Simulation summary

W2FeB2 (space group P4/mbm), C substituting for B, 1 in 12
functional: HISS
DOS within ~0.4 eV of EF: 0.312 states/eV per atom
spin polarisation of the electronic states near the Fermi level: 21.55 %
total magnetization of the cell: 16.79 μ_B
highest spin magnetic moment among all atomic sites: 2.717 μ_B

platinum monosulfide (space group P4_2/m), Re substituting for Pt (Re(Pt)) (site 2 of 3), on 1 of 16 sublattice sites
functional: optB88-vdW
total magnetization of the cell: 1 μ_B
highest spin magnetic moment among all atomic sites: 0.657 μ_B

SrCuGe (space group I41md), (110) surface, 6.1 Å film
functional: HSEsol
remark: doubtful: it includes the strain energy of another functional's geometry
surface energy γ: 0.90 J/m²

KRuO3(10-11) (space group R-3m), film thickness 4.5 Å
functional: DFT (PBEsol)
DOS within ~0.2 eV of EF: 0.780 states/eV per atom

ZrCu2Ga (space group Fm-3m), Si substituting for Ga (Si(Ga)), on 1 of 8 sublattice sites
functional: DFT (PBEsol)
substitution energy E_sub: 0.37 eV

Sr3AlGaAs4 (space group Cm)
functional: DFT (PBEsol)
remark: doubtful: the cell and its end members may not have kept one structure
excess enthalpy over a mechanical mixture of C2/m Sr3Ga2As4 and C2/m Sr3Al2As4: 1.523 meV atom⁻¹

half-Heusler TaIrGe(110), film thickness 12.6 Å
functional: PET-MAD-S 1.6 (machine-learned potential)
surface energy γ: 2.38 J/m²

Ti2Fe3As2 (space group R3m), neutral Ti vacancy (11-fold site), 28-atom cell
functional: TASK
remark: doubtful: the moment doesn't fit the electron count, so bands are partly filled on this k-mesh
calculated energy separation between the highest filled and lowest empty states: 0.000 eV

Rh2Pt3 (space group I4/mmm), neutral Pt-on-Rh antisite, 45-atom cell, Rh-rich
functional: r2SCAN meta-GGA
E_form: 0.08 eV

chromium antimony triselenide (space group Pnma), Ti substituting for Cr (Ti(Cr)), on 1 of 8 sublattice sites
functional: HISS
remark: doubtful
calculated largest gap near EF: 1.604 eV
measured: undoped CrSbSe3 (Pnma): band gap 0.7 eV (polycrystal, resistivity against temperature)

Ge3SiC4 (space group Pm), neutral antisite C on the Ge sublattice (C(Ge)) (1-fold site), 32-atom simulation cell
functional: SOGGA
DOS within ~0.4 eV of EF: 0.230 states/eV per atom

Nb2W2Mo (space group Fmm2), (110) surface, 6.5 Å film
functional: r2SCAN+SOC
workfunction: 3.96 eV

MgCd2HgTe4 (space group Amm2), neutral Te vacancy (V(Te)) (next to 2 Cd and 2 Mg), pure-element reservoirs, 32-atom supercell
functional: optB86b-vdW
remark: doubtful: it includes the strain energy of another functional's geometry
E_form: 2.68 eV

MgZr3N (space group Pmmm)
functional: r2SCAN meta-GGA
unit cell dimension a: 3.330 angstrom
b-axis length: 4.427 angstrom
lattice parameter c: 6.488 angstrom

MgAl2Se4 (space group P-42m), In substituting for Al (In(Al)), on 1 of 8 sublattice sites
functional: DFT-LDA
substitution energy E_sub: 0.85 eV

Ti3SnO (space group Cmcm)
functional: DFT-LDA
DOS within ~0.4 eV of EF: 0.816 states/eV per atom

LaNiIn (space group P-62m), (10-10) surface, 6.4 Å film
functional: GAM
remark: doubtful: it includes the strain energy of another functional's geometry
surface energy γ: 1.06 J/m²

BaPd2SnSb(010) (space group P2_1/m), film thickness 9.3 Å
functional: WC
remark: doubtful: it includes the strain energy of another functional's geometry
surface energy γ: 0.91 J/m²

Pt2Ni5Al7 (space group P2/m)
functional: HSE06 hybrid DFT
remark: doubtful: it includes the strain energy of another functional's geometry
formation energy per atom: -0.84 eV atom⁻¹

MgHf4Zn5(110) (space group P4/mmm), film thickness 4.6 Å
functional: optPBE-vdW
DOS within ~0.2 eV of EF: 0.930 states/eV per atom

ZrTi2Nb6(110) (space group C2/m), film thickness 8.3 Å
functional: DFT (PBEsol)
workfunction: 3.90 eV

vanadia (space group P2_1/c), sheet, 1 layer thick
functional: r2SCAN+D3(BJ)
E_vac − E_CBM: 6.40 eV
measured: V2O5 (Pmmn): electron affinity 6.46 eV

silver sulphite(001) (space group P2_1/c), film thickness 9.4 Å
functional: HSE06 hybrid DFT
calculated bandgap energy: 3.79 eV
measured: bulk Ag2SO3 (P21/c): optical gap 3.31 eV (powder, UV-vis diffuse reflectance)

Hg2ZnSTe2(11-20) (space group P3m1), film thickness 8.7 Å
functional: DFT (PBEsol)
surface energy γ: 0.19 J/m²